crystal & space group & system & theory & result & expt. \\
\hline
Gd$_{2}$W$_{2}$O$_{9}$ & P2$_{1}$/c & - & r2SCAN+U & calculated band gap 3.76 eV & - \\
BiScTeO$_{6}$ & P$\bar{3}$1c & - & HSE & calculated minimum direct energy gap 3.52 eV; bandgap calculated with spin–orbit coupling (SOC) 3.12 eV & - \\
Sc3AlC4 & Immm & - & r²SCAN & net magnetic moment μ 0.00 μ_B/atom & - \\
Sc$_{3}$SbSe$_{2}$ & C2/c & - & GGA-PBEsol & bulk modulus B$_{0}$ 82 GPa & - \\
Nb$_{4}$InC$_{2}$As & P$\bar{6}$m2 & - & r²SCAN & net magnetic moment μ 0.00 μ_B/atom & - \\
MAX-phase Ti$_{2}$GaC & - & - & r²SCAN & calculated band gap 0.00 eV & - \\
Sb$_{2}$Se$_{2}$S & Pnma & - & a fit to the RPA's screening (on r2SCAN's bands) & screening parameter μ 1.20 Å⁻¹ & - \\
perovskite LaLuO$_{3}$ & - & - & HSE & calculated band gap 6.36 eV & optical gap 5.6 eV (perovskite) \\
alpha-KNO$_{3}$ & - & temperature: 300, bands: hse06, carriers: holes, doping: 19 & strained cells' stresses (r2SCAN+rVV10) & P-wave modulus (AMSET input) 36 GPa & - \\
Na2ZnGeO4 & Pc & (010) surface & r2SCAN+rVV10 & γ$_{surf}$ 0.74 J m⁻² & - \\
orthorhombic Ba$_{2}$In$_{2}$O$_{5}$ & - & - & r²SCAN & ε$_{∞}$ 4.16; lowest zone-centre optical mode frequency 80 cm⁻¹; highest Γ-point phonon frequency including LO–TO splitting 643 cm⁻¹; mean infrared-active phonon frequency 170 cm⁻¹ & - \\
HfSiO4 & I41/amd & temperature: 300 & GGA-PBEsol & κ$_{lat}$,c (300 K, BTE, PBEsol) 20.92 W m-1 K-1 & thermal conductivity 13.3 W/(m K) (polycrystal, 97.6% dense, 303 K, laser flash and hot disk) \\
MgGeP2 & I-42d & - & Boltzmann equation in r2SCAN+rVV10 & wave-like tunneling fraction of the lattice thermal conductivity at 300 K from the Boltzmann transport equation with r2SCAN 0.95 %; ratio of κ$_{L}$ in the most conductive direction to that in the least conductive at 300 K (Boltzmann transport, r²SCAN) 1.14; lattice thermal conductivity along the least conductive direction at 300 K (BTE, r2SCAN) 21.69 W m-1 K-1; mean ratio of phonon line width to phonon frequency at 300 K (DFT-BTE, r2SCAN) 0.70 %; direction-averaged lattice contribution to the thermal conductivity at 300 K from Boltzmann transport theory at the r2SCAN level 22.73 W m-1 K-1 & - \\
PbGeS2 & Pmc21 & - & HSE & calculated minimum direct energy gap 1.81 eV & - \\
AgIn$_{5}$Te$_{8}$ & P$\bar{4}$2m & - & r2SCAN+rVV10 & phononic thermal conductivity κ$_{ph}$ parallel to the crystallographic a axis at 300 K from the BTE at the r2SCAN level 2.20 W m-1 K-1; phonon thermal conductivity along b at 300 K from r²SCAN Boltzmann transport calculations 2.20 W m-1 K-1; lattice thermal conductivity along [001] at 300 K obtained by solving the BTE with r2SCAN force constants 1.06 W m-1 K-1; thermal-conductivity-weighted median phonon mean free path at 300 K from r2SCAN BTE calculations 32.2 nm; Tr(κ$_{L}$)/3 of the isotopically pure material at 300 K (BTE, r2SCAN functional) 1.83 W m-1 K-1; four-phonon contribution to the total scattering rate of heat-carrying phonons at 300 K (BTE, r2SCAN) 17.2 % & thermal conductivity 1.08 W/(m K) (polycrystal, 295 K, laser flash) \\
BiZrO4 & P-1 & - & perturbation theory (r2SCAN) & AMSET input high-frequency relative permittivity 5.7 & - \\
ZnTe & - & - & HSE & calculated minimum direct energy gap 2.23 eV & band gap 2.39 eV (2 K) \\
GaAl$_{4}$Sb$_{5}$ & Imm2 & - & strained cells' levels (r2SCAN, without spin-orbit coupling) & hole deformation potential 2.9 eV & - \\
Sr2Ir2In & C2/c & (11-1) surface & r²SCAN & γ$_{surf}$ 0.83 J m⁻² & - \\
Ba$_{2}$Zn$_{2}$Sb$_{3}$ & C2/m & - & r2SCAN+rVV10 & cell volume per atom 31.3 A^3/atom & - \\
Lu$_{2}$O$_{3}$ & Ia$\bar{3}$ & - & r²SCAN & net magnetic moment μ 0.00 μ_B/atom & - \\
Zr2TcIn & Fm-3m & - & r²SCAN & cell volume per atom 19.8 A^3/atom & - \\
PdSeO$_{4}$ & C2/c & - & r2SCAN+U & bulk modulus B$_{0}$ 22 GPa & - \\
(110)-oriented HfVMo surface & Imma & - & r²SCAN & workfunction 3.67 eV & - \\
MgPd$_{2}$In$_{4}$ & P4/mmm & - & r²SCAN & bulk modulus B$_{0}$ 83 GPa & - \\
(01$\bar{1}$5)-oriented HgZnTeSe surface & R3m & - & r2SCAN+rVV10 & γ$_{surf}$ 0.46 J m⁻² & - \\
In$_{4}$GeS$_{4}$ & Pa$\bar{3}$ & temperature: 300 & GGA-PBEsol & κ$_{L}$ in the highest-conductivity direction (BTE, PBEsol, 300 K) 3.19 W m-1 K-1; average κ$_{L}$ at 300 K without isotope scattering (PBEsol, phonon BTE) 3.20 W m-1 K-1; four-phonon scattering fraction for heat-carrying phonons at 300 K (BTE, PBEsol) 6.7 %; MFP above which phonons contribute half of κ$_{L}$ at 300 K from the Boltzmann transport equation with PBEsol 196.7 nm; lattice thermal conductivity along the a axis at 300 K from the Boltzmann transport equation with the PBEsol functional 3.19 W m-1 K-1; PBEsol phonon thermal conductivity in the b direction at 300 K from Boltzmann transport theory 3.19 W m-1 K-1 & - \\
Zn$_{2}$GaO$_{2}$N & Cmc2$_{1}$ & - & HSE06+D3 & calculated band gap 2.46 eV & - \\
α-SrUO$_{4}$ & - & - & HSE & calculated minimum direct energy gap 4.00 eV; crystallographic density D$_{x}$ 7.97 g cm⁻³; decomposition energy (negative if stable) 26 meV/atom & - \\
CaCd2S3 & Imm2 & - & r2SCAN+rVV10 & E$_{form}$ -1.22 eV atom⁻¹ & - \\
AgMg2AlTe4 & I-4 & temperature: 300, grain: 20 & r²SCAN & lattice thermal conductivity along [001] at 300 K obtained by solving the BTE with r2SCAN force constants 2.63 W m-1 K-1 & - \\
NbICl$_{3}$ & Immm & - & r2SCAN+rVV10 & bulk modulus B$_{0}$ 17 GPa & - \\